DFT results

At the r2SCAN level, LaCuSi (space group P6<sub>3</sub>/mmc) (-3% [11-20] uniaxial strain) (remark: without LO-TO splitting) shows a maximum zone-center phonon frequency (no LO-TO splitting) of 303 cm⁻¹.
According to r2SCAN, Rb2Ag2ThS4 (space group C2/m) (on the lattice of K2Ag2ThS4) (remark: without LO-TO splitting) has a maximum zone-center phonon frequency (no LO-TO splitting) of 295 cm⁻¹.
At the PET-OMat-S (machine-learned potential) level, CaPt<sub>3</sub>Al<sub>2</sub> (space group P6/mmm) (remark: without LO-TO splitting) shows a maximum zone-center phonon frequency (no LO-TO splitting) of 381 cm⁻¹.
At the MACE-MPA-0 (machine-learned potential) level, SrGeSn<sub>2</sub>O<sub>6</sub> (space group Imm2) (remark: without LO-TO splitting) shows a maximum zone-center phonon frequency (no LO-TO splitting) of 671 cm⁻¹.
At the r2SCAN level, MoNi<sub>6</sub>Zn (space group P4/mmm) (lattice parameters set to MoPd<sub>6</sub>Zn values) (remark: without LO-TO splitting) shows a maximum zone-center phonon frequency (no LO-TO splitting) of 183 cm⁻¹.
At the PBEsol level, HfNb2O4 (space group I41/amd) (on the lattice of HfV2O4) (remark: without LO-TO splitting) shows a maximum zone-center phonon frequency (no LO-TO splitting) of 765 cm⁻¹.
According to HISS, NaBTiO<sub>4</sub> (space group I-4) (remark: without LO-TO splitting) has a maximum zone-center phonon frequency (no LO-TO splitting) of 1027 cm⁻¹.
According to rVV10, ZrMoSe<sub>3</sub>Te (space group P3m1) ((0001) biaxial strain, ε = +1%) (remark: without LO-TO splitting) has a maximum zone-center phonon frequency (no LO-TO splitting) of 300 cm⁻¹.
According to SevenNet-0 (machine-learned potential), FeCd2 (space group Cmcm) (remark: without LO-TO splitting) has a maximum zone-center phonon frequency (no LO-TO splitting) of 181 cm⁻¹.
At the PET-OMAD-S (machine-learned potential) level, stannite-type Cu<sub>2</sub>ZnSiTe<sub>4</sub> (-1.5% [110] uniaxial strain) (remark: without LO-TO splitting) shows a maximum zone-center phonon frequency (no LO-TO splitting) of 346 cm⁻¹.
At the SevenNet-0 (machine-learned potential) level, Cd<sub>3</sub>ZnSeTe<sub>3</sub> (space group R3m) ((10-10) biaxial strain, ε = -1.5%) (remark: without LO-TO splitting) shows a maximum zone-center phonon frequency (no LO-TO splitting) of 191 cm⁻¹.
At the SevenNet-0 (machine-learned potential) level, TaPSe (space group Immm) (remark: without LO-TO splitting) shows a maximum zone-center phonon frequency (no LO-TO splitting) of 386 cm⁻¹.
At the PBEsol level, CoNi<sub>3</sub>Pt<sub>2</sub> (space group P3m1) (remark: without LO-TO splitting) shows a maximum zone-center phonon frequency (no LO-TO splitting) of 290 cm⁻¹.
According to MACE-MPA-0 (machine-learned potential), NdInOSe<sub>2</sub> (space group P4/nmm) (remark: without LO-TO splitting) has a maximum zone-center phonon frequency (no LO-TO splitting) of 469 cm⁻¹.
According to r²SCAN+D3(BJ), TaPt<sub>2</sub>SSe<sub>5</sub> (space group P3m1) (at a pressure of 3 GPa) (remark: without LO-TO splitting) has a maximum zone-center phonon frequency (no LO-TO splitting) of 334 cm⁻¹.
At the PBEsol level, ordered Ga<sub>0.75</sub>Al<sub>0.25</sub>N (space group R3m) (+1.6% [11-20] uniaxial strain) (remark: without LO-TO splitting) shows a maximum zone-center phonon frequency (no LO-TO splitting) of 759 cm⁻¹.
At the HSE06 level, rock-salt AgBr (space group Fm-3m) (remark: without LO-TO splitting) shows a maximum zone-center phonon frequency (no LO-TO splitting) of 68 cm⁻¹. Experimentally, it has a highest zone-centre phonon of 85 cm⁻¹ (25 K, far-infrared reflection).
According to PBEsol, Zr<sub>4</sub>AgCu (space group I422) (remark: without LO-TO splitting) has a maximum zone-center phonon frequency (no LO-TO splitting) of 260 cm⁻¹.
At the r²SCAN+D3(BJ) level, Pb2CdI6 (space group P-31m) (-2.25% biaxial strain in the (0001) plane) (remark: without LO-TO splitting) shows a maximum zone-center phonon frequency (no LO-TO splitting) of 127 cm⁻¹.
At the PBEsol level, In<sub>2</sub>Ga<sub>2</sub>AsP<sub>2</sub>Sb (space group P2) (at a pressure of 1.5 GPa) (remark: without LO-TO splitting) shows a maximum zone-center phonon frequency (no LO-TO splitting) of 322 cm⁻¹.
According to MACE-MPA-0 (machine-learned potential), Ti<sub>2</sub>VSn (space group Ama2) (remark: without LO-TO splitting) has a maximum zone-center phonon frequency (no LO-TO splitting) of 288 cm⁻¹.
At the MACE-MPA-0 (machine-learned potential) level, LaCo3Pd2 (space group Cmmm) (-3% uniaxial strain along [010], other dimensions held) (remark: without LO-TO splitting) shows a maximum zone-center phonon frequency (no LO-TO splitting) of 246 cm⁻¹.
According to PBEsol, SnB<sub>2</sub>TiO<sub>6</sub> (space group R-3) (under biaxial strain of +1.6% in the (11-20) plane, other dimensions fixed) (remark: without LO-TO splitting) has a maximum zone-center phonon frequency (no LO-TO splitting) of 1190 cm⁻¹.
At the r2SCAN level, Ba<sub>6</sub>Se<sub>3</sub>TeS<sub>2</sub> (space group C2/m) ((001) biaxial strain, ε = -2%) (remark: without LO-TO splitting) shows a maximum zone-center phonon frequency (no LO-TO splitting) of 189 cm⁻¹.
At the r2SCAN level, Mg<sub>3</sub>SnSe<sub>4</sub> (space group I-42m) (remark: without LO-TO splitting) shows a maximum zone-center phonon frequency (no LO-TO splitting) of 284 cm⁻¹.
According to SevenNet-l3i5 (machine-learned potential), Ta<sub>4</sub>Mo<sub>3</sub> (space group P6/mmm) (remark: without LO-TO splitting) has a maximum zone-center phonon frequency (no LO-TO splitting) of 267 cm⁻¹.
According to r2SCAN, V<sub>4</sub>CuZn (space group P4/mmm) (remark: without LO-TO splitting) has a maximum zone-center phonon frequency (no LO-TO splitting) of 304 cm⁻¹.
At the rev-vdW-DF2 level, Ba<sub>2</sub>IrZnN (space group P4/mmm) (+1% [110] uniaxial strain) (remark: without LO-TO splitting) shows a maximum zone-center phonon frequency (no LO-TO splitting) of 785 cm⁻¹.
According to PBEsol, Pb<sub>2</sub>HgSTe<sub>2</sub> (space group Imm2) (remark: without LO-TO splitting) has a maximum zone-center phonon frequency (no LO-TO splitting) of 154 cm⁻¹.
At the HSE06+D3(BJ) level, 2H-tantalum disulfide (space group P6<sub>3</sub>/mmc) (+3% [1-100] uniaxial strain) (remark: without LO-TO splitting) shows a maximum zone-center phonon frequency (no LO-TO splitting) of 421 cm⁻¹. Experiment gives unstrained TaS2 (2H, P63/mmc) a highest zone-centre phonon of 404 cm⁻¹ (single crystal, 300 K, Raman spectroscopy).
At the r2SCAN level, Fe<sub>5</sub>Ni (space group P4/mmm) (-3% [001] uniaxial strain) (remark: not the ground state; without LO-TO splitting) shows a maximum zone-center phonon frequency (no LO-TO splitting) of 307 cm⁻¹.
At the r2SCAN level, cesium strontium iodide (space group Cmcm) (remark: without LO-TO splitting) shows a maximum zone-center phonon frequency (no LO-TO splitting) of 130 cm⁻¹.